Fe₃Ni in P4/mmm by DFT (r2SCAN) => largest atomic moment 3.02 μB, magnetisation 2.33 T, size of the spin polarisation at Fermi level 51 %, lead of parallel spins over the best other order 150 meV per magnetic atom
2H-barium manganese trioxide in P6₃/mmc by DFT (r2SCAN) => largest atomic moment 2.39 μB, magnetisation 0.00 T, lead of parallel spins over the best other order -160 meV per magnetic atom [observed: ordered moment 1.31 μB (for Mn, 1.7 K, neutron powder diffraction)]
NaMn₂N₃ in Cmc2₁ by DFT (r2SCAN) => largest atomic moment 2.30 μB, magnetisation 0.00 T, size of the spin polarisation at Fermi level 0.00 %, lead of parallel spins over the best other order -21 meV per magnetic atom
PtAl₃₅N₃₆ in P3m1 by DFT (r2SCAN) => largest atomic moment 0.36 μB, magnetisation 0.02 T